GGA-PBEsol predicts that TiWHfC (titanium tungsten hafnium carbide) (space group No. 187) has a volume of 14.6 Å³ per atom.
GGA-PBEsol predicts that MgZn2O3 (space group I4/mmm) has an electron effective mass of 0.23 electron masses.
r²SCAN predicts that hcp lanthanum (space group No. 194) has a volume of 37.9 Å³ per atom. In the lab, La (Fm-3m) shows a volume of 37.30 Å³/atom (diffraction).
PET-OMAD-S (machine-learned potential) gives ZrPd2Si2 (space group I4/mmm) a volume of 15.5 Å³ per atom.
GGA-PBEsol gives K4ZnAs2 (potassium zinc arsenide) (space group No. 166) a formation energy of -0.42 eV per atom.
GGA-PBEsol gives indium antimonide-I a density of 5.665 g/cm³, a mean distance to the nearest neighbour of 2.824 Å, a lattice constant a of 6.522 Å and a mean distance from the In site to its 4 nearest neighbours of 2.824 Å. In the lab, InSb (F-43m) shows a density of 5.76 g/cm³ (single crystal) and a = 6.47 Å (single crystal, 300 K).
GGA-PBE predicts that cristobalite-type BAsO4 (space group I-4) has a calculated smallest direct gap of 5.205 eV.
PET-OMat-S (machine-learned potential) gives W2NiB2 (tungsten nickel boride) (space group No. 71) a volume of 10.4 Å³ per atom.
PET-OMat-S (machine-learned potential) predicts that HfNiGe (space group F-43m) has a lowest optical phonon at the zone centre (negative if imaginary) of 191.5 cm⁻¹.
WC gives CuAu-type NaBi a mean Fermi velocity of 10.25 10⁵ m/s.
GGA-PBEsol predicts that ordered Ta0.5Nb0.5Ge (space group No. 187) has a calculated band gap of 0.00 eV.
GGA-PBEsol gives CdPbS2 (cadmium lead sulfide) (space group No. 115) an electron effective mass of 0.35 electron masses.
r²SCAN predicts that anti-NiAs-type niobium nitride has a resistivity from phonons at 300 K (in the basal plane) of 19.63 μΩ cm, a resistivity from phonons at 300 K (along c) of 15.67 μΩ cm, an electron-phonon coupling constant λ of 0.184 and an electrons' mean free path at 300 K of 15.44 nm. Measurements on NbN (fcc, Fm-3m) find a resistivity of 78 μΩ cm. Measurements on NbN (phase not stated) find a resistivity of 78 μΩ cm and an electron–phonon coupling constant of 0.95 (femtosecond pump-probe reflectivity).
PET-OMAD-S (machine-learned potential) gives MoSiC2 (space group No. 186) a volume of 11.4 Å³ per atom.
GGA-PBEsol predicts that niobium arsenide (NbAs) (space group No. 187) has a density of 8.128 g/cm³, a mean distance to the nearest neighbour of 2.609 Å, a lattice constant a of 3.381 Å, a lattice constant c of 3.463 Å and a mean distance from the As site to its 6 nearest neighbours of 2.609 Å. Experiment gives NbAs (tetragonal, I41md) a density of 7.93 g/cm³.
HSE predicts that CsAu (space group Pm-3m) (+1% biaxial strain in the (001) plane) has a calculated smallest direct gap of 1.537 eV.
GGA-PBEsol gives Ca3NSb (space group No. 221) (uniaxial [001] strain of +1.2%) a calculated smallest direct gap of 0.299 eV.
r2SCAN+D3(BJ) predicts that ruthenium(IV) oxide (RuO2) (space group No. 136) has a formation energy of -1.19 eV per atom. As measured, RuO2 (P42/mnm) has a formation enthalpy of -305 kJ/mol, or -1.054 eV/atom.
LDA gives LaLuV2O8 (lanthanum lutetium vanadium oxide) (space group No. 119) a shear modulus (Hill average) of 45.64 GPa, a Young's modulus (Hill average) of 123.6 GPa, a highest zone-centre vibration of the computed cell of 904.5 cm⁻¹, an energy of mixing from LuVO4 and LaVO4 in the I41/amd structure of 29.97 meV/atom, a Poisson's ratio (Hill average) of 0.354 and a longitudinal speed of sound in a polycrystal of 5.975 km/s.
GGA-PBE predicts that nickel monoiodide (NiI) (space group No. 225) has a volume of 20.5 Å³ per atom.
PET-OMAD-S (machine-learned potential) gives AgCd (space group Pm-3m) (remark: without LO-TO splitting) a highest zone-center phonon of 138 cm⁻¹.
GGA-PBEsol predicts that YInN2 (yttrium indium nitride) (space group No. 166) has a volume of 13.4 Å³ per atom.
PET-OMAD-S (machine-learned potential) predicts that CdSe (space group P63/mmc) (remark: without LO-TO splitting) has a highest zone-center phonon of 159 cm⁻¹.
GGA-PBEsol predicts that rutile tin dioxide (space group No. 136) (uniaxial [001] strain of +0.5%) has a calculated smallest direct gap of 0.842 eV. Experimentally, SnO2 (P42/mnm) has a band gap of 3.7 eV (n-type).